Calculated properties

1. Cr4CoRh (F-43m), 1 + 1 superlattice: LDA+SOC calculated band gap 0.00 eV
2. tetragonal Lu₆Al₂CO (P4/mmm, no. 123), superlattice period 2 + 2: GGA-PBEsol energy of formation -0.92 eV/atom
3. tetragonal MnVRh₂ (P4/mmm, no. 123), superlattice period 1 + 1: GGA-PBEsol (remark: not the ground state) density of states within about 0.4 eV of the Fermi level 1.191 states/eV per atom, spin polarisation near the Fermi level 5.93 %, largest spin moment on one atom 3.221 μB
4. GaTeSiAs, two-dimensional crystal: PBEsol+D3(BJ) (remark: doubtful) ionization energy 5.24 eV
5. Sc4CoZnGa2 (R-3m): SevenNet-0 (machine-learned potential) volume 17.9 Å³/atom
6. AgAuIn4 (P-6m2), 1 + 1 superlattice: HSE energy of formation -0.07 eV/atom
7. orthorhombic IrGe (Pnma, no. 62): HSE energy of formation -0.45 eV/atom; vs observed: formation enthalpy -66.21 kJ/mol (direct synthesis calorimetry)
8. monoclinic Mg₃ZnSe₂S₂ (Pm, no. 6), superlattice period 2 + 2: r²SCAN onset of strong absorption (10 per μm) 4.159 eV, reflectance at 589 nm 14.96 %, refractive index at 589 nm 2.261, extinction coefficient at 589 nm 0.000, refractive index at 193 nm 2.562, extinction coefficient at 193 nm 1.715
9. LiMgYAg (Pmm2), 4 + 4 superlattice: HSE density of states within about 0.4 eV of the Fermi level 0.662 states/eV per atom
10. trigonal CsRbAgCuTe₂ (P3m1, no. 156), superlattice period 1 + 1: PET-MAD-S 1.6 (machine-learned potential) bulk modulus 27 GPa
11. orthorhombic Ru₂NiPt₈Au (Pmm2, no. 25), superlattice period 1 + 1: HISS calculated band gap 0.00 eV
12. tetragonal NbMoWAl (P4/mmm, no. 123), superlattice period 1 + 1: r²SCAN calculated band gap 0.00 eV